Computed values

Within r2SCAN+rVV10, Ba₂SnBi₂ (#71) is found to have an enthalpy of formation of -0.87 eV per atom.

Tl₂TiO₃ (#2) was studied in HSE, where its computed minimum direct band gap equals 2.49 eV and its computed electronic band gap Eg with SOC included equals 2.22 eV.

LiSbS2 (Fdd2) was studied in DD-r2SCANH with spin-orbit coupling, where its computed energy band gap equals 0.72 eV.

Within r2SCAN+rVV10, KGa₂I₃Br₄ (#8) is found to have an average volume per atom of 37.3 Å^3/atom.

Ir3Se8 (R-3) was studied in r2SCAN, from the optical spectrum, where its free-carrier plasma frequency ωp equals 2.18 eV.

AcHO (P4/nmm) was studied in r²SCAN, where its average volume per atom equals 18.2 Å^3/atom.

KLiSiF6 (F-43m) was studied in HSE, where its computed minimum direct band gap equals 10.44 eV.

Within GGA-PBEsol, BaHf₃S₆ (#12) (wavelength: 633, thickness: 10) is found to have a lowest plasma energy ħω_p over all polarisations of 0.86 eV, a ratio of the second-largest to the largest principal plasma energy of 0.99, a transparency bandwidth above the lowest plasmon energy of 0.71 eV, an optical reflectance for 633 nm light of 17 %, a localized surface plasmon resonance quality factor −ε1/ε2 at 633 nm of 0.00 and a lightness L* of 58.

Within r2SCAN+rVV10, ZnZr₂N₃ (#160) is found to have an average volume per atom of 12.2 Å^3/atom.

Within r²SCAN, TaRh3H (Pm-3m) is found to have a density ρ of 13.56 g cm⁻³, an energy relative to the most stable decomposition products of 16 meV per atom and a density of states at the Fermi energy of 0.57 per eV per atom.

Within r²SCAN, KAlF₄ (potassium tetrafluoroaluminate) (#166) (spin-restricted) is found to have an average volume per atom of 15.8 Å^3/atom. When KAlF4 (P4/mbm) is measured, the volume is 13.04 Å³/atom (diffraction).

Ce₄MgCo₆Ge₆ (#229) was studied in r²SCAN (remark: the magnetic order is undecided), where its maximum local moment m_max equals 1.16 μ_B, its magnetisation μ0M equals 0.08 T and its Fermi-level spin polarization magnitude equals 62 %.